Simulation summary

With PBEsol+D3(BJ), we obtain for Hg4TeSe3 (space group P-43m, No. 215) a cell volume per atom of 29.4 Å^3/atom.
With Stillinger-Weber (force field), we obtain for mercuric sulfide (HgS) (space group Pmmn, No. 59) a cell volume per atom of 28.9 Å^3/atom. Measurements on HgS (F-43m) find a volume of 25.05 Å³/atom (diffraction).
Calculations on IrPt2Fe (space group Pmmm) with HSE06 (remark: not the ground state; doubtful) yield a cell volume per atom of 14.5 Å^3/atom.
Calculations on alpha-zinc diphosphide (-1.5% uniaxial strain along [001]) with r2SCAN yield a cell volume per atom of 19.5 Å^3/atom. In the lab, unstrained ZnP2 (P43212) shows a volume of 19.82 Å³/atom (diffraction).
Calculations on potassium bismuth disulfide (KBiS2) (space group P-3m1, No. 164) with PBEsol yield a cell volume per atom of 26.9 Å^3/atom. Experimentally, KBiS2 (R-3m) has a volume of 27.18 Å³/atom (293 K, diffraction).
With BEEF-vdW, we obtain for 3R-zirconium(II) chloride a cell volume per atom of 22.9 Å^3/atom. In the lab, it shows a volume of 21.33 Å³/atom (diffraction).
Calculations on Al4Zn2La2SiGe (space group Amm2, No. 38) with HISS yield a cell volume per atom of 19.6 Å^3/atom.
Calculations on Ga4Sb3P (space group P-43m, No. 215) with optB88-vdW yield a cell volume per atom of 27.9 Å^3/atom.